r2SCAN run on KGeIO₆ in P312, trigonal (remark: without LO-TO splitting) finished: ω_max(Γ) = 716 1/cm
r2SCAN+rVV10 run on HgZnSiTe4 in I-4 (remark: without LO-TO splitting) finished: ω_max(Γ) = 359 1/cm
r2SCAN run on NaNO₃ in P6̄2c, hexagonal (remark: without LO-TO splitting) finished: ω_max(Γ) = 1409 1/cm; vs measured: NaNO3 (R-3c): highest zone-centre phonon 1384 cm⁻¹ (powder, film, micro-Raman)
r2SCAN run on BeAl₂S₄ in I4̄2m, tetragonal (remark: without LO-TO splitting) finished: ω_max(Γ) = 530 1/cm